Simulation summary

With DFT-PBEsol, we obtain for 3C-SiC (space group F-43m) (at 20 GPa) an incompressibility of 295 GPa. When SiC (β (3C), F-43m) at ambient pressure is measured, the bulk modulus is 225 GPa (298 K, from elastic constants). With DFT-PBEsol, we obtain for wurtzite Si₀.₅Ge₀.₅ (space group #186) an incompressibility of 82 GPa. With DFT-PBEsol, we obtain for half-Heusler MgCuBi (space group #216) an incompressibility of 65 GPa. Calculations on tungsten diarsenide (WAs₂) (space group #12) with DFT-PBEsol yield an incompressibility of 165 GPa. Calculations on barium chloride (BaCl₂) (space group #225) (on the lattice of SrCl2) with DFT-PBEsol yield an incompressibility of 63 GPa. In the lab, unstrained BaCl2 (Pnma) shows a bulk modulus of 47.2 GPa. With DFT-PBEsol, we obtain for BeTe (space group F-43m) (at 4 GPa) an incompressibility of 77 GPa. Experimentally, BeTe (F-43m) at ambient pressure has a bulk modulus of 66.8 GPa. With PET-OMAD-S (machine-learned potential), we obtain for MgSiSe₃ (space group #148) an incompressibility of 67 GPa. With PET-OMAD-S (machine-learned potential), we obtain for cristobalite-type boron arsenate an incompressibility of 54 GPa. In experiments on it, the bulk modulus is 49 GPa (powder, high-pressure X-ray diffraction). With DFT (LDA), we obtain for B2 ScCd an incompressibility of 85 GPa. With DFT-PBEsol, we obtain for AlNi (space group R-3m) an incompressibility of 156 GPa. Experiment gives AlNi (Pm-3m) a bulk modulus of 158 GPa. With PET-OMAD-S (machine-learned potential), we obtain for ordered PtTe₀.₂₅S₀.₇₅ (space group #121) an incompressibility of 114 GPa. With DFT-PBEsol, we obtain for GaAl₂SbP₂ (space group #156) an incompressibility of 69 GPa.